First-principles data

compound, symmetry, expt., method, result
Zn2NBr, "Pna2_1, #33", band gap 3.28 eV, HSE, computed Eg^dir 3.35 eV; bandgap calculated with spin–orbit coupling (SOC) 3.30 eV
ordered Mg0.75Zn0.25Te, "P-4m2, #115", -, r²SCAN+rVV10, Eb (hydrogenic donor) 46.3 meV; hydrogenic donor radius 19.5 Å; total (electronic + ionic) dielectric constant ε0 for screening of a point charge 8.0